DFT results

tetragonal SrMoO4
functional: DFT-PBEsol
B0: 72 GPa
experimental value: bulk modulus 69.86 GPa (298 K, adiabatic, Hill average from single-crystal elastic constants, ultrasonic pulse)

fluorite-type SrCl2 (space group Fm-3m)
functional: DFT-PBEsol
B0: 38 GPa
experimental value: bulk modulus 34.3 GPa

cubic B4PN3 (space group P-43m)
functional: PET-OMat-S (machine-learned potential)
B0: 281 GPa

cubic ordered MgSe0.75S0.25 (space group Pm-3m)
functional: DFT-PBEsol
B0: 68 GPa

cubic Mg2Si (space group Fm-3m)
functional: DFT-PBE
B0: 55 GPa
experimental value: bulk modulus 55 GPa (Voigt average from measured stiffnesses)

B1 YS, 1.5 GPa
functional: DFT-PBEsol
B0: 111 GPa
experimental value: YS (Fm-3m) at ambient pressure: bulk modulus 96.95 GPa

tetragonal TiVC2 (space group P4/mmm)
functional: DFT-PBEsol
B0: 295 GPa

hexagonal ZnTe (space group P6_3mc)
functional: DFT (LDA)
B0: 57 GPa
experimental value: ZnTe (F-43m): bulk modulus 51 GPa

rock-salt RbI, 1 GPa
functional: PET-OMAD-S (machine-learned potential)
B0: 16 GPa
experimental value: RbI (Fm-3m) at ambient pressure: bulk modulus 10.6 GPa (300 K)

cubic LiZnP (space group F-43m)
functional: DFT-PBEsol
B0: 70 GPa

defect chalcopyrite CdGa2Se4 (space group I-4)
functional: DFT-PBEsol
B0: 36 GPa
experimental value: bulk modulus 42 GPa (defect chalcopyrite, high-pressure X-ray diffraction)

MgCd2Se3 (space group P3m1)
functional: DFT-PBEsol
B0: 51 GPa

wurtzite BeO (space group P63mc)
functional: DFT-PBEsol
B0: 218 GPa
experimental value: bulk modulus 212 GPa

alpha-MgH2 (space group P42/mnm), at 2.5 GPa
functional: DFT-PBEsol
B0: 60 GPa
experimental value: MgH2 (TiO2 type, P42/mnm) at ambient pressure: bulk modulus 45 GPa

antifluorite K2Se
functional: vdW-DF-C09
B0: 19 GPa

WNb2CN2 (space group P-6m2)
functional: SevenNet-l3i5 (machine-learned potential)
B0: 256 GPa

Al4SbP3 (space group P-43m)
functional: DFT-PBEsol
B0: 76 GPa

tetragonal ordered MoGe0.5Si1.5 (space group P4mm)
functional: DFT-PBEsol
B0: 208 GPa

rutile GeO2
functional: DFT-PBEsol
B0: 231 GPa
experimental value: bulk modulus 259 GPa (tetragonal)

tetragonal AlB2N2P (space group I-4m2)
functional: DFT-PBE
B0: 207 GPa

TaMo2Pt (space group P42/mmc)
functional: DFT-PBEsol
B0: 272 GPa

rock-salt RbCl (space group Fm-3m), 0.5 GPa
functional: DFT-PBE
B0: 17 GPa
experimental value: RbCl (rock salt, Fm-3m) at ambient pressure: bulk modulus 16.22 GPa (single crystal, from stiffness constants)

rhombohedral ZrNbC (space group R3m)
functional: SevenNet-l3i5 (machine-learned potential)
B0: 150 GPa

M'-YTaO4
functional: DFT-PBEsol
B0: 156 GPa